DFT results

## Sn4Se3S (Pm)
r2SCAN+rVV10 results
volume: 26.6 Å³/atom

## Bi2AsS2 (C2/m)
r2SCAN+rVV10 results
volume: 25.8 Å³/atom

## Cs2Rb3KTa2O8 (R3, rhombohedral)
r²SCAN results
volume: 23.7 Å³/atom

## YHf2N2 (R-3m, rhombohedral)
r²SCAN results
volume: 15.1 Å³/atom

## β-gallium oxide (C2/m, monoclinic)
r2SCAN+rVV10 results
volume: 10.4 Å³/atom
observed: volume = 10.44 Å³/atom (273 K, diffraction)

## LiGaGeO4 (P4_122, tetragonal)
r²SCAN results
volume: 9.5 Å³/atom
observed: LiGaGeO4 (R-3): volume = 12.41 Å³/atom (diffraction)

## InGaSb2 (I-42d, tetragonal)
r2SCAN+rVV10 results
volume: 31.4 Å³/atom

## Na2SrCu3Sb3 (P63/mcm)
r2SCAN+rVV10 results
volume: 24.8 Å³/atom

## Cd2Te3I2Br2 (P2_1/m, monoclinic)
r2SCAN+D4 results
volume: 34.2 Å³/atom

## B-type samarium oxide
r²SCAN results
volume: 14.9 Å³/atom
observed: volume = 14.97 Å³/atom (diffraction)

## ZnAs2 (P41212)
r²SCAN results
volume: 23.3 Å³/atom
observed: ZnAs2 (P21/c): volume = 23.29 Å³/atom (diffraction)

## α-cristobalite SiO2 (P41212)
r²SCAN results
volume: 14.3 Å³/atom
observed: volume = 14.11 Å³/atom (10 K, diffraction)

## barium platinate (P6_3cm, hexagonal)
HSE06 results
volume: 15.5 Å³/atom

## Ni3ZnGaGe (P-6m2, hexagonal)
r²SCAN results
volume: 13.8 Å³/atom

## Ta2CN (P63/mmc)
r²SCAN results
volume: 10.9 Å³/atom

## Cs2Nb(O2)F5 (Fmm2, orthorhombic)
r2SCAN+rVV10 results
volume: 20.2 Å³/atom

## Ni3P (I-4)
r²SCAN results
volume: 10.6 Å³/atom
observed: volume = 10.98 Å³/atom (diffraction)

## InMoO3 (R-3, rhombohedral)
r2SCAN+U results
volume: 12.5 Å³/atom

## Mg4Sc2Zr3N9 (Immm, orthorhombic)
r²SCAN results
volume: 11.3 Å³/atom

## PtSiS (P2_13, cubic)
r2SCAN+D4 results
volume: 16.2 Å³/atom

## Fe2Al2SiTe2 (P2_1/m, monoclinic)
r²SCAN results
volume: 20.5 Å³/atom

## Tl2SiTe4 (Pnma)
r2SCAN+rVV10 results
volume: 33.3 Å³/atom

## LiCuSc2O2Se2 (P-4m2, tetragonal)
HSEsol results
volume: 14.4 Å³/atom

## LaOTe2 (Cmcm, orthorhombic)
r2SCAN+rVV10 results
volume: 26.7 Å³/atom

## LiNbO3-type zinc metagermanate
r²SCAN results
volume: 9.5 Å³/atom

## YCrS3 (Pnma, orthorhombic)
r²SCAN results
volume: 18.2 Å³/atom

## CsTi2SbO6 (R3, rhombohedral)
r²SCAN results
volume: 18.0 Å³/atom

## Co2Pt (Immm, orthorhombic)
r²SCAN results
volume: 12.5 Å³/atom

## Tb4Ga2O9 (P2_1/c, monoclinic)
r²SCAN results
volume: 14.1 Å³/atom

## Cu3TiTa3O11 (C2/c, monoclinic)
r2SCAN+U results
volume: 11.5 Å³/atom

## lutetium borate (P-62c, hexagonal)
r²SCAN results
volume: 12.2 Å³/atom
observed: LuBO3 (R-3c): volume = 11.31 Å³/atom (diffraction)

## KNbS2 (P-6m2, hexagonal)
r2SCAN+rVV10 results
volume: 19.9 Å³/atom
observed: KNbS2 (P63/mmc): volume = 19.65 Å³/atom (diffraction)